CaTiF6 [Fm-3m], -1% uniaxial strain along [110] | GGA-PBEsol | static εr: 6.5
Ga4Al2As5P [Cm, #8] | r²SCAN | static εr: 11.7
KBaSeCl [P4/mmm] | GGA-PBEsol | static εr: 9.8
RbBe2F5 [C2] | r²SCAN | static εr: 4.5
BaZn2O3 [Immm, #71] | GGA-PBEsol | static εr: 26.7
Sr2ScO3Cl [P4/nmm, #129] | GGA-PBEsol | static εr: 35.7
Zn6GeO8 [Fm-3m, #225] | GGA-PBEsol (remark: doubtful) | static εr: 18.3
RbCdIrBr4Cl2 [C2], +1.2% biaxial strain in the (100) plane | GGA-PBEsol | static εr: 6.5
Li6PO5I [F-43m, #216] | r²SCAN | static εr: 7.6
BNbO4 [I-4] | GGA-PBEsol | static εr: 5.5
Ruddlesden-Popper Sr2TiO4 [I4/mmm], +2.4% shear strain between [110] and [001] | r²SCAN | static εr: 59.3; vs experimental value: unstrained Sr2TiO4 (Ruddlesden-Popper n=1, I4/mmm): static permittivity 37.4 (ceramic, 300 K, dielectric measurement)
cinnabar-type mercury selenide | GGA-PBEsol (remark: doubtful) | static εr: 30.8; vs experimental value: HgSe (zinc blende, F-43m): static permittivity 25.6 (300 K)
SrLa2SnO6 [R-3], -4.5% uniaxial strain along [11-20], other dimensions held | GGA-PBEsol | static εr: 21.8
Ba2LaNbO6 [C2/m, #12], uniaxially strained by +2% along [010] | GGA-PBEsol | static εr: 63.5; vs experimental value: unstrained Ba2LaNbO6 (C2/m): static permittivity 45 (Hakki-Coleman resonator)
ScPS2Se2 [C2, #5] | r2SCAN+D3(BJ) (remark: doubtful) | static εr: 13.7
Ag4Au2TaNbSe4S4 [Pmm2] | GGA-PBEsol | static εr: 6.6